SnGeSi4 in P3m1, at 2 GPa / PET-OMAD-S (machine-learned potential) / volume: 22.0 A^3/atom
AlMoV₂ in Ama2 / r²SCAN+SOC / volume: 14.2 A^3/atom
Ba2NI in R-3m / SG4 / hole eff. mass (directional harmonic avg.): 1.319 m0 / GH: 17.57 GPa / Hill-averaged Young's modulus: 45.86 GPa / stiffness matrix element C11: 59.14 GPa / stiffness matrix element C12: 27.91 GPa
ordered Zn₀.₇₅Hg₀.₂₅Sn₂ in Pm3̄m / HSE06 / theoretical VBM–CBM gap: 0.00 eV
HfIrPtNi in Pmmm, on the lattice of TiIrPtNi / r2SCAN / magnetic moment per atom: 0.15 μ_B/atom
NiCuPt₂Zr₈ in I4/mmm / r²SCAN+rVV10 / DOS near EF (about ±0.4 eV): 0.698 states/eV per atom / energy relative to the composition-weighted average of Zr₄PtCu and Zr₄PtNi in their P4/mmm forms: 6.112 meV atom⁻¹
MoHfN₂ in Pmma / PET-OMAD-S (machine-learned potential) / formation enthalpy: -1.18 eV/atom
Ba3In2O6 in I4/mmm / AM05 / theoretical VBM–CBM gap: 0.99 eV [expt.: band gap = 2.8 eV (tetragonal, powder)]
Al₅InP₆ in P3m1 / PBEsol / conduction-band effective mass: 0.40 m0
Ga₃Tl₃S₃Te₂Se in P31m / rVV10 / lowest Γ-point phonon frequency excluding acoustic modes (imaginary reported as negative): 35.46 cm-1
NdCsS₂ in P6₃/mmc / HSE06 / volume: 31.2 A^3/atom
AuSr₂P in R3m / GW (G0W0@r²SCAN) / theoretical minimum vertical band gap: 1.207 eV